Simulation summary

Within r²SCAN+D3(BJ), PCl3 (R-3) (at 1 GPa) (remark: doubtful) is found to have a lattice constant c of 20.43 Å.

Within PBEsol, SnGe₉ (No. 160) (-1.2% [11̄00] uniaxial strain) is found to have a lattice constant c of 50.15 Å, a density of 5.371 g/cm³, a mean distance to the nearest neighbour of 2.470 Å, a shortest distance from Ge to its first shell of neighbours of 2.446 Å and a longest distance from Ge to its first shell of neighbours of 2.640 Å.

Within r2SCAN, In₆WO₁₂ (No. 148) (+1% [11̄00] uniaxial strain) is found to have a lattice constant c of 8.950 Å, a density of 7.481 g/cm³, a mean distance to the nearest neighbour of 2.027 Å, a shortest distance from O to its first shell of neighbours of 1.928 Å, a longest distance from O to its first shell of neighbours of 2.256 Å and a mean transverse strain of -0.330 %. When unstrained In6WO12 (R-3) is measured, a = 9.472, c = 8.939 Å (diffraction).

Within LDA, MoSiC₂ (No. 156) ((101̄0)-plane biaxial strain: +1.6%) is found to have a lattice constant c of 11.09 Å, a density of 5.418 g/cm³, a mean distance to the nearest neighbour of 1.909 Å, a shortest distance from C to its first shell of neighbours of 1.865 Å, a longest distance from C to its first shell of neighbours of 2.118 Å and a strain normal to the (10-10) plane of -1.351 %.

Within r2SCAN, WIr3O8 (P2/m) (remark: doubtful) is found to have a lattice constant c of 9.223 Å.

Within r2SCAN, In₂Al₄As₄BiP (No. 156) (under 6 GPa) (remark: doubtful: the k-mesh, or the interpolation on it, may be too coarse) is found to have a lattice constant c of 20.17 Å.

Within PBEsol, WMoN₂ (No. 156) ((101̄0)-plane biaxial strain: -1%) is found to have a lattice constant c of 11.29 Å, a density of 13.03 g/cm³, a mean distance to the nearest neighbour of 2.135 Å, a shortest distance from W to its first shell of neighbours of 2.113 Å, a longest distance from W to its first shell of neighbours of 2.218 Å and a strain normal to the (10-10) plane of 0.764 %.

2H-SiC (P63mc) (+1.5% biaxial strain in the (10-10) plane) was studied in PBEsol, where its lattice constant c equals 5.126 Å, its density equals 3.135 g/cm³, its mean distance to the nearest neighbour equals 1.890 Å, its shortest distance from Si to its first shell of neighbours equals 1.890 Å, its longest distance from Si to its first shell of neighbours equals 1.922 Å and its strain normal to the (10-10) plane equals -0.472 %. In the lab, unstrained SiC (2H wurtzite, P63mc) shows a density of 3.2 g/cm³ (single crystal, X-ray density, X-ray diffraction). In the lab, unstrained SiC (α, hexagonal, P63mc) shows a = 3.082, c = 5.039 Å.

CdCl2 (R-3m) (-2% uniaxial strain along [11-20]) was studied in PBE+D3(BJ), where its lattice constant c equals 17.58 Å, its density equals 4.085 g/cm³, its mean distance to the nearest neighbour equals 2.641 Å, its shortest distance from Cl to its first shell of neighbours equals 2.641 Å, its longest distance from Cl to its first shell of neighbours equals 2.668 Å and its mean transverse strain equals 0.667 %. Measurements on unstrained CdCl2 (CdCl2 type, R-3m) find c = 17.48 Å. Measurements on unstrained CdCl2 (R-3m) find a density of 4.05 g/cm³ (298 K).

Within PBEsol, Sn2GeSi5 (R3m) (-1% biaxial strain in the (100) plane) is found to have a lattice constant c of 78.89 Å, a density of 4.002 g/cm³, a mean distance to the nearest neighbour of 2.410 Å, a shortest distance from Sn to its first shell of neighbours of 2.520 Å, a longest distance from Sn to its first shell of neighbours of 2.623 Å and a strain normal to the (100) plane of 0.582 %.

Ca₃BN₃ (No. 123) (+2.25% [100] uniaxial strain) was studied in PBEsol, where its lattice constant c equals 8.022 Å, its density equals 2.828 g/cm³, its mean distance to the nearest neighbour equals 1.895 Å, its shortest distance from N to its first shell of neighbours equals 1.354 Å, its longest distance from N to its first shell of neighbours equals 2.517 Å and its mean transverse strain equals -0.469 %. In the lab, unstrained Ca3BN3 (P4/mmm) shows a = 3.549, c = 8.214 Å (diffraction).

Pb2MoWO8 (I-4) (-2% uniaxial strain along [110]) was studied in PBEsol, where its lattice constant c equals 12.02 Å, its density equals 7.759 g/cm³, its mean distance to the nearest neighbour equals 1.919 Å, its shortest distance from Pb to its first shell of neighbours equals 2.565 Å, its longest distance from Pb to its first shell of neighbours equals 2.635 Å and its mean transverse strain equals 0.695 %. Experiment gives unstrained PbMo0.5W0.5O4 (alloy, tungstenian wulfenite (chillagite), I41/a) a density of 7.5 g/cm³ (single crystal, natural mineral, specific gravity, W:Mo about 1:1).